DFT results

Calculations on high quartz (O<sub>2</sub>Si) with RPBE yield a calculated smallest direct gap of 7.056 eV. As measured, O2Si (P42/mnm) has an optical gap of 8.75 eV (single crystal, 290 K, optical absorption threshold).